Formula  Symmetry  Method  Theoretical least direct gap with spin-orbit coupling [eV]  measured
NH₄PbCl₃  R3  DFT (r2SCAN)  2.21  -
Sr₂CaWO₆  P2₁/c  DFT (r2SCAN)  3.58  optical gap = 3.6 eV (at room temperature, from the onset of optical absorption)
BaSrZrSnO₆  F4̄3m  DFT (r2SCAN)  5.10  -
K₆YbI₈  Fm3̄m  r2SCAN+rVV10  0.49  -
Sr6Sb3As  P21/c  r2SCAN+rVV10  1.14  -
LuInI6  C2  r2SCAN+rVV10  1.73  -
HgScBr3  R-3  r2SCAN+rVV10  1.78  -
C₉H₂₁Cl₂N₃OPt  P1̄  r2SCAN+rVV10  2.93  -
YAc(CN₂)₃  R3  DFT (r2SCAN)  4.31  -
La₄Ti₅Te₃O₂₄  P1  DFT (r2SCAN)  2.37  -
Sr₂Sb₂S₅  Ima2  r2SCAN+rVV10  0.85  -
RbPbNpO₆  Imma  DFT (r2SCAN)  0.88  -